{"compound": "Sr6CaHf(BO4)(BO3)5", "space_group": "P1", "system": "no spin", "method": "r²SCAN", "ΔE_f [eV/atom]": -3.01}
{"compound": "Heusler Cu2TiIn", "method": "r²SCAN", "volumetric mass density [g/cm3]": 8.08, "decomposition energy (negative if stable) [meV per atom]": 3, "crystal binding energy relative to isolated atoms [eV/atom]": 3.87, "DOS at the Fermi level [per eV per atom]": 0.45}
{"compound": "ordered Mg0.25Cd0.25Zn0.5Te", "space_group": "I-4", "system": "Va_Zn^{0} defect, Zn-rich", "method": "r²SCAN+rVV10", "E_form [eV]": 2.92}
{"compound": "IGZO (ZnInGaO4)", "space_group": "Imma", "method": "r²SCAN", "average volume per atom [Å^3/atom]": 11.5}
{"compound": "HfRhGa", "space_group": "Pnma", "method": "r²SCAN", "volumetric mass density [g/cm3]": 11.65, "decomposition energy (negative if stable) [meV per atom]": 34, "crystal binding energy relative to isolated atoms [eV/atom]": 5.72, "DOS at the Fermi level [per eV per atom]": 0.46}
{"compound": "HfCuSiAs", "space_group": "P4/nmm", "system": "(113)-oriented surface", "method": "r²SCAN+rVV10", "E_vac − E_F [eV]": 4.55}
{"compound": "Tb2MgGe2", "space_group": "P4/mbm", "system": "(221) surface", "method": "r²SCAN", "E_vac − E_F [eV]": 3.61}
{"compound": "NiCo3Sb3S5", "space_group": "R3", "method": "r²SCAN", "max. atomic moment [μ_B]": 0.79, "saturation magnetic polarisation J_s [T]": 0.12, "abs(P(E_F)) [%]": 100, "ferromagnetic stabilization energy relative to the lowest competing magnetic order [meV per magnetic atom]": 33}
{"compound": "Zr3Pd3Sb4", "space_group": "I-43d", "system": "(110)-oriented surface, another cut", "method": "r²SCAN+rVV10", "remark": "may be polar", "γ_surf [J/m^2]": 1.42}
{"compound": "SrEuO2", "space_group": "R-3m", "method": "r²SCAN", "volumetric mass density [g/cm3]": 6.77, "decomposition energy (negative if stable) [meV per atom]": 20, "crystal binding energy relative to isolated atoms [eV/atom]": 5.40, "DOS at the Fermi level [per eV per atom]": 0.35}
{"compound": "ZnMoTeO6", "space_group": "P21212", "system": "scheme: MBD-FI, parts: layers", "method": "HSE06 without dispersion (on r²SCAN+D4's structures)", "exfoliation energy E_exf at the HSE06 level with no vdW term [meV/Å^2]": 2.5}
{"compound": "anti-CdI2-type ditantalum carbide", "system": "(01-11)-oriented surface", "method": "RPBE", "hydrogen adsorption energy calculated with the RPBE functional [eV]": -1.238}
{"compound": "Sr3Al2O6", "space_group": "R3", "method": "r²SCAN", "bulk modulus [GPa]": 93}
{"compound": "Ta2BS", "space_group": "P63/mmc", "method": "r²SCAN+rVV10", "net magnetic moment μ [Bohr magnetons per atom]": 0.00}
{"compound": "Hf2NbC3", "space_group": "P-3m1", "method": "r²SCAN+rVV10", "volumetric mass density [g/cm3]": 11.24, "decomposition energy (negative if stable) [meV per atom]": 0, "crystal binding energy relative to isolated atoms [eV/atom]": 8.20, "DOS at the Fermi level [per eV per atom]": 0.24}
{"compound": "CrCoAs", "space_group": "P-62m", "system": "(11-21) surface", "method": "r²SCAN", "r2SCAN molecular adsorption energy of H2O [eV]": -0.74}
{"compound": "Rb2TeCl4", "space_group": "P4/mmm", "method": "HSE06", "calculated energy band gap [eV]": 2.31}
{"compound": "CaSnGeO5", "space_group": "C2/c", "system": "(100)-oriented surface", "method": "r²SCAN", "ionization potential (IP) [eV]": 6.74}
{"compound": "Sr2GaSe4", "space_group": "P21/c", "method": "r²SCAN+rVV10", "ΔE_f [eV/atom]": -1.61}
{"compound": "MgNiIn", "space_group": "Fddd", "method": "r²SCAN", "average volume per atom [Å^3/atom]": 17.1}
{"compound": "Cu3ZnMn2Ge2Se8", "space_group": "P-4", "method": "r²SCAN", "bulk modulus [GPa]": 59}
{"compound": "MoNiB2", "space_group": "Pnma", "method": "r²SCAN", "volumetric mass density [g/cm3]": 7.93, "decomposition energy (negative if stable) [meV per atom]": 21, "crystal binding energy relative to isolated atoms [eV/atom]": 6.06, "DOS at the Fermi level [per eV per atom]": 0.23}
{"compound": "SrSn3Se4", "space_group": "Pm", "method": "r²SCAN+rVV10", "calculated lowest direct bandgap [eV]": 0.79}
{"compound": "Sc2InS", "space_group": "P63/mmc", "system": "(10-11)-oriented surface", "method": "r²SCAN+rVV10", "E_vac − E_F [eV]": 3.74}
{"compound": "Y5ThN4", "space_group": "C2/m", "method": "r²SCAN", "bulk modulus [GPa]": 114}
{"compound": "NbV4Ni4P4", "space_group": "I4/m", "method": "r²SCAN", "average volume per atom [Å^3/atom]": 12.1}
{"compound": "ScWN3", "space_group": "R3c", "system": "Cd_i defect", "method": "r²SCAN", "remark": "with one Sc atom pushed out of its site, with the framework broken", "binding energy of a single interstitial Cd atom [eV]": -3.50}
{"compound": "W2CuAl5", "space_group": "P-4m2", "method": "r²SCAN", "average formation energy E_f for a vacancy set [eV]": 2.12}
{"compound": "CaCu5-type lanthanum pentanickel", "method": "r²SCAN+rVV10", "bulk modulus [GPa]": 153, "lab value": "bulk modulus 126.8 GPa (single crystal)"}
{"compound": "Cs2ZnZrSe4", "space_group": "Fddd", "method": "r²SCAN", "volumetric mass density [g/cm3]": 4.17, "decomposition energy (negative if stable) [meV per atom]": 25, "crystal binding energy relative to isolated atoms [eV/atom]": 3.75}
{"compound": "MgNi", "space_group": "Pm-3m", "method": "r²SCAN", "net magnetic moment μ [Bohr magnetons per atom]": 0.10}
{"compound": "CaNiIn4", "space_group": "Cmcm", "system": "(112)-oriented surface", "method": "r²SCAN", "r2SCAN molecular adsorption energy of NH3 [eV]": -0.90}